Calculated properties

We ran r²SCAN+U on CaMn2O4 (Pnma) and found that its density is 4.67 g/cm³ and its energy above competing phases is 46 meV/atom. When CaMn2O4 (marokite, Pbcm) is measured, the density is 4.64 g/cm³ (measured specific gravity). We ran r2SCAN on AgIrO3 (Pn-3) and found that its volume is 12.9 Å³ per atom. When Gd4NiO13Si3 (P6_3) is calculated with r2SCAN, the shear modulus is 55 GPa and the Young's modulus is 147 GPa. We ran r2SCAN on Co9I25Ni4PdSi13Y26 (R3) and found that its volume is 27.9 Å³ per atom. We ran r2SCAN on AlSc3 (P6_3/mmc) and found that its largest atomic moment is 0.38 μB, its magnetisation is 0.22 T, its size of the spin polarisation at Fermi level is 51 % and its lead of parallel spins over the best other order is 7 meV per magnetic atom. When the (11-3) surface of KLa3SnTe3 (P21/m) is calculated with r²SCAN+rVV10, the surface energy is 0.52 J/m². We ran r²SCAN+rVV10 on the (100) face of Cu2SeSiTe2 (Cmc2_1) and found that its ionization potential is 4.69 eV. When LiPt (R-3m) is calculated with r2SCAN, the volume is 13.6 Å³ per atom. As measured, LiPt (P-6m2) has a volume of 13.62 Å³/atom (diffraction). When Hg2O5Re (P2_1/c) is calculated with r2SCAN, the energy of formation is -1.18 eV per atom. We ran r²SCAN+rVV10 on the (0001) face of AlB (R3m) and found that its surface energy is 0.94 J/m². When the (0001) face of BiLi7Mg (P3m1) is calculated with RPBE, the adsorption energy of N by RPBE is -0.48 eV. We ran r2SCAN on B3BaN3Pd2RhSr2 (P-4m2) and found that its energy of formation is -0.95 eV per atom.